DFT results

With r2SCAN, we obtain for Sc2InN in P63/mmc a shear modulus of 75 GPa and a Young's modulus of 183 GPa.
With r2SCAN, we obtain for the sodium lithium thallium antimonide NaLiTlSb in #129 a formation energy of -0.46 eV/atom.
With r2SCAN, we obtain for CdZnSbAs in #14 a formation energy of -0.12 eV/atom.
With HSE06, we obtain for the potassium vanadium oxide KVO₃ in #57 a computed band gap of 4.62 eV. Measurements on it find a band gap of 3.1 eV (powder, 295 K, diffuse reflectance).
Calculations on the Li-Au-Sn compound Li₂AuSn₂ in #141 with r2SCAN, for the best-conducting or the mean polarisation yield an energy of the lowest plasmon for the best-conducting or the mean polarisation of 12.21 eV.
With HSE06, we obtain for ErScSeS₂ in #62 (remark: 4f levels left out) a computed band gap of 2.35 eV.
Calculations on the (0001) surface of LiGa3SnP4 in P3m1 with r2SCAN+rVV10 (remark: may be polar) yield a surface energy of 0.71 J/m2.
Calculations on Sc2O2Te in P21/m with r2SCAN yield a bulk modulus of 101 GPa.
Calculations on the Ru-Pt-Ga compound Ru₃Pt₃Ga₁₀ in #118 with r2SCAN yield a shear modulus of 72 GPa and a Young's modulus of 189 GPa.
With r2SCAN, we obtain for the lithium manganese telluride LiMn₂Te₃ in #44 a magnetic moment of 1.50 μB/atom.
With HSE06, we obtain for ZnSnO2 in Pca21 a computed band gap of 3.24 eV.
Calculations on the barium tin bromide Ba₉Sn₅Br₁₆ in #166 (wavelength: 555, thickness: 200) with r2SCAN, for the best-conducting or the mean polarisation (remark: above a zero of ε1 at 2.46 eV that is too damped to count) yield an energy of the lowest plasmon for the best-conducting or the mean polarisation of 18.53 eV.